r2SCAN+rVV10 with HSE06 band edges gives a missing S atom (v_{S}) in SnGeS3 (P21/c, No. 14) (site 4e at 0.05 0.68 0.92, in the growth that favours it most) (remark: further charges may be stable) a midgap formation energy of 0.64 eV.
DFT (r2SCAN) predicts that rock-salt ScAs (Fm-3m, No. 225) has a mean atomic volume of 20.5 Å³/atom. As measured, ScAs (Fm-3m) has a volume of 20.39 Å³/atom (diffraction).
hybrid DFT (HSE06) predicts that a zinc divacancy (v_{Zn}–v_{Zn}) in ZnTe (remark: the host may rearrange around v_Zn–v_Zn(0); v_Zn–v_Zn can rearrange into a lower defect) has an association energy (E_F at the VBM, energy cost of separating the pair) of 1.07 eV and an association energy (neutral pair from neutral constituents, energy cost of separating the pair) of 1.07 eV.
r2SCAN+rVV10 gives cristobalite-like GeSe2(101) (I-42d, No. 122) (outermost layer half a plane of Se, subsurface Se and Ge, from the bulk band edges) an ionization energy of 6.01 eV.